Simulation summary

| Formula | Symmetry | System | Functional | Result | experimental value |
|---|---|---|---|---|---|
| CdGeAs2 | Amm2 | substitutional Al impurity at the Ge site (site 2 of 2), 1 in every 8 substituted | PBE | lattice constant a 8.472 Å; lattice constant b 8.328 Å; lattice constant c 12.11 Å; mean distance from the doped site to its 4 nearest neighbours 2.512 Å; change in volume per atom -0.602 % | - |
| NaScBi2Sb2 | Amm2 | substitutional Pb impurity at the Bi site (8-fold site), 10% Pb-doped | PBE | lattice constant a 4.409 Å; lattice constant b 4.491 Å; lattice constant c 17.22 Å; mean distance from the doped site to its 8 nearest neighbours 3.386 Å; change in volume per atom 0.633 % | - |
| theta-Al2Cu | I4/mcm | substitutional Au impurity at the Cu site, 1 in every 8 substituted | LDA | lattice constant a 5.986 Å; lattice constant c 4.851 Å; mean distance from the doped site to its 10 nearest neighbours 2.601 Å; change in volume per atom 2.552 % | - |
| tetragonal Sr2MgWO6 | - | - | PBE | lattice constant a 5.627 Å; lattice constant c 8.052 Å; density 6.245 g/cm³; mean distance to the nearest neighbour 2.092 Å; shortest distance between two atoms 1.939 Å | a = 5.588, c = 7.949 Å (295 K, X-ray diffraction) |
| In2PSb | R3m | C substituting for P, 14.3% C | PBE | lattice constant a 4.363 Å; lattice constant c 21.97 Å; mean distance from the doped site to its 4 nearest neighbours 2.269 Å; change in volume per atom -3.560 % | - |
| SiC3 | R3m | biaxially strained by -0.75% in the (0001) plane ({111} in cubic notation) | PBEsol | lattice constant a 2.799 Å; lattice constant c 14.05 Å | - |
| TaWMoN3 | R3 | - | r2SCAN | lattice constant a 5.008 Å; lattice constant c 8.573 Å | - |
| epsilon-GaSe | - | - | PBE+D3(BJ) | lattice constant a 3.773 Å; lattice constant c 15.87 Å | a = 3.749, c = 15.907 Å (epsilon-GaSe, hexagonal layered, powder X-ray diffraction) |
| In2Ga2P3As | R3m | substitutional Ge impurity at the Ga site (site 2 of 2), 1 in every 8 substituted | r2SCAN | lattice constant a 4.071 Å; lattice constant c 39.74 Å; mean distance from the doped site to its 4 nearest neighbours 2.450 Å; change in volume per atom 0.796 % | - |
| WSeTe | P63mc | substitutional P impurity at the Se site, 1 in every 8 substituted | PBE+D3(BJ) | lattice constant a 3.394 Å; lattice constant c 13.01 Å; mean distance from the doped site to its 3 nearest neighbours 2.410 Å; change in volume per atom -1.355 % | - |
| Si5Ge3 | P1 | - | PBEsol | lattice constant a 3.911 Å; lattice constant b 6.438 Å; lattice constant c 7.304 Å | - |
| In3NPAs | P3m1 | - | PBEsol | lattice constant a 3.982 Å; lattice constant c 9.935 Å | - |